Computed values

Formula; Symmetry; Case; Method; Computed band gap [eV]; experimental value
HP1-SiS2; P21/c; +1.6% uniaxial strain along [010]; HSE06+D3; 4.35; -
rubidium lanthanum sulfide RbLaS2; R3m; using the CsLaS2 cell parameters; r²SCAN; 3.15; RbLaS2 (R-3m): band gap = 3.84 eV (doped, band edge in photoluminescence excitation)